Crystal, Symmetry, Case, Method, Remark, Highest optical phonon frequency at Γ [cm⁻¹], experimental value
NO2, #204, P = 2 GPa, PET-MAD-S 1.6+D3(BJ) (machine-learned potential), without LO-TO splitting, 1795, NO2 (Im-3) at ambient pressure: highest zone-centre phonon = 1724 cm⁻¹ (Raman)
Ti-Pt-Al compound Ti2PtAl3, #166, -, r²SCAN, "doubtful: a missing or small moment may come from starting with too little spin, or none; without LO-TO splitting", 544, -